Calculated properties

Calculations on Br_I in NaCl-type RbI (1 out of 16) with HSE06@PBE yield a calculated max. energy gap near EF of 4.678 eV and a calculated occupied-unoccupied gap of 4.678 eV. When undoped RbI (rocksalt, Fm-3m) is measured, the band gap is 6.1 eV.
With vdW-DF, we obtain for neutral Li_i in anti-Ruddlesden-Popper Ca4Sb2O (35-atom host supercell) a calculated max. energy gap near EF of 1.107 eV and a calculated occupied-unoccupied gap of 0.000 eV.
With HSE06, we obtain for ordered Ga1.5Al0.5O3 (Cm, no. 8) a calculated max. energy gap near EF of 4.251 eV and a calculated occupied-unoccupied gap of 4.251 eV. As measured, Ga1.5Al0.5O3 (alloy, monoclinic beta, C2/m) has a band gap of 5.15 eV (film, XPS energy loss onset).
Calculations on ZrSi5N8 (I-4) with HSE06@PBE yield a calculated max. energy gap near EF of 4.693 eV and a calculated occupied-unoccupied gap of 4.693 eV.